CoAg₃ (space group #221) by PET-OMat-S (machine-learned potential) => isotropic shear modulus μ (Hill approximation) 25.62 GPa, polycrystalline Young's modulus (Hill) 70.50 GPa, elastic modulus C11 112.8 GPa, elastic modulus C12 85.67 GPa, elastic modulus C44 39.21 GPa, isotropic Poisson ratio (VRH) 0.376
CuZn₅Ga₄ (space group #166) by SevenNet-l3i5 (machine-learned potential) (remark: doubtful: it relaxed to a cell whose proportions differ from the given one's by over 8%) => enthalpy of formation 0.02 eV per atom
C₂H₉N₄O₄As (space group #9), at 1.5 GPa by HSE06+BSE => lowest direct exciton binding energy 2.351 eV, lowest bright exciton energy 4.992 eV, refractive index at λ = 589 nm from the Bethe–Salpeter equation 1.798
LiNbO3-type magnesium metatitanate (space group #161) by DD-RSH-CAM => theoretical energy gap 6.65 eV; vs lab value: MgTiO3 (R-3): band gap = 3.7 eV (298 K)
La₂HfN₂S₂ (space group #139) by PBEsol+SOC => directional harmonic mean hole mass ⟨1/m_h*⟩⁻¹ 0.286 m_0
Mg₂Zn₄SeTe₅ (space group #156) by PET-OMat-S (machine-learned potential) => wavenumber of the lowest-lying optical phonon at the Brillouin zone centre (negative if imaginary) 22.85 cm⁻¹
UAgGa (space group #194) by DFT (PBEsol) => atomic volume 18.7 Å^3/atom
ScAgSe₂ (space group #19) by optB86b-vdW (remark: doubtful: it includes the strain energy of another functional's geometry) => relative energy vs. the P3m1 polymorph -20.32 meV per atom
NbAg₃Zn₂ (space group #123), on the lattice of NbPd3Zn2 by DFT (PBEsol) => density of electronic states g(E) within roughly 0.2 eV on either side of the Fermi level 0.484 states/eV per atom
Mg₅Y (space group #123) by r2SCAN meta-GGA => unit-cell parameter a 3.520 Å, unit cell dimension c 11.62 Å, crystal density 2.428 g cm⁻³, average distance from each atom to its closest neighbor 3.105 Å
LuHgPb (space group #194) by r2SCAN meta-GGA => theoretical energy gap 0.00 eV
Hf₄ZrSnN₈ (space group #38), -2.4% uniaxial strain along [010] by MS2 => theoretical direct band gap 0.600 eV
C₁₈H₁₀Cl₂O₂S₂ (space group #2) by MACE-MPA-0+D3(BJ) (machine-learned potential) => atomic volume 11.8 Å^3/atom; vs lab value: volume = 11.20 Å³/atom (130 K, diffraction)
LiZnCl₃ (space group #36) by vdW-DF-C09 => electron effective mass m* 0.47 m_0
Pb2Cu2Cr2TeS5 (space group Pm) by HSE06 hybrid DFT => atomic volume 20.7 Å^3/atom
C₆H₁₂Se₂ (space group #2) by r2SCAN+D3(BJ) => electron effective mass m* 2.63 m_0
β-CuCNS (space group #160), -1.6% uniaxial strain along [11-20] by HSE06 hybrid DFT => electron effective mass m* 0.51 m_0
SrPb2 (space group P21/m) by r2SCAN meta-GGA => enthalpy of formation -0.52 eV per atom
Na₂SrMnP₂O₈ (space group #164) by SevenNet-l3i5 (machine-learned potential) => isotropic shear modulus μ (Hill approximation) 22.31 GPa, polycrystalline Young's modulus (Hill) 60.99 GPa, elastic modulus C11 128.4 GPa, elastic modulus C12 70.71 GPa, elastic modulus C13 47.39 GPa, elastic modulus C33 108.1 GPa
ZnZr₄In₅ (space group #123) by LAK (remark: doubtful: it includes the strain energy of another functional's geometry) => enthalpy of formation -0.22 eV per atom
SrMgSn₂O₆ (space group #146) by vdW-DF-C09 (remark: doubtful: it includes the strain energy of another functional's geometry) => enthalpy of formation -2.31 eV per atom
CoNiGe₂Si₂ (space group #160) by rMS-RPBEl => density of electronic states g(E) within roughly 0.2 eV on either side of the Fermi level 0.200 states/eV per atom
Co₃Ni₄Pt (space group #10) by r2SCAN meta-GGA => net magnetic moment μ 1.11 μ_B/atom
rhombohedral LaCuO₃, +2% uniaxial strain along [11-20] by PBEsol+D3(BJ) => density of electronic states g(E) within roughly 0.2 eV on either side of the Fermi level 0.266 states/eV per atom
In₂TiS₃ (space group #11), on the lattice of In2TiSe3 by HSE06 hybrid DFT => theoretical energy gap 0.50 eV
TaMnAl₂ (space group #123), on the lattice of VMnAl2 by HSE06 hybrid DFT (remark: doubtful) => elastic modulus C44 135.8 GPa, isotropic Poisson ratio (VRH) 0.263, polycrystalline longitudinal sound velocity 5.937 km s⁻¹, v_t (polycrystal) 3.367 km s⁻¹, elastic Debye temperature θ_D 457.5 K
antimony tritelluride (space group #167), +2% uniaxial strain along [1-100] by r2SCAN meta-GGA => atomic volume 36.6 Å^3/atom; vs lab value: unstrained Sb2Te3 (R-3m): volume = 31.24 Å³/atom (diffraction)
Rb₂PdF₃Cl (space group #38) by r2SCAN meta-GGA => wavenumber of the lowest-lying optical phonon at the Brillouin zone centre (negative if imaginary) 69.44 cm⁻¹
Fe₅Sn (space group #164) by MS-PBEl => net magnetic moment μ 2.07 μ_B/atom
dimagnesium germanide (space group #189) by DFT-LDA => density of electronic states g(E) within roughly 0.2 eV on either side of the Fermi level 0.226 states/eV per atom, relative energy vs. the Fm-3m polymorph 47.39 meV per atom
CH₃SiNO (space group #62), +2% biaxial strain in the (001) plane by HSE06+BSE => lowest direct exciton binding energy 3.007 eV, lowest bright exciton energy 6.111 eV, refractive index at λ = 589 nm from the Bethe–Salpeter equation 1.663
Sn₅SSe₅Te₄ (space group #156), +1% biaxial strain in the (0001) plane by HSE06+D3(BJ) => theoretical energy gap 0.00 eV